Within PBE, the (101) surface of TiV4Si3 (space group I4/mcm) (8.5 Å film) is found to have a WF of 4.21 eV.
Within LDA, the (0001) alpha-Ti surface (9.2 Å thick layer) is found to have a WF of 4.69 eV. Experiment gives it a work function of 4.6 eV ((0001) face).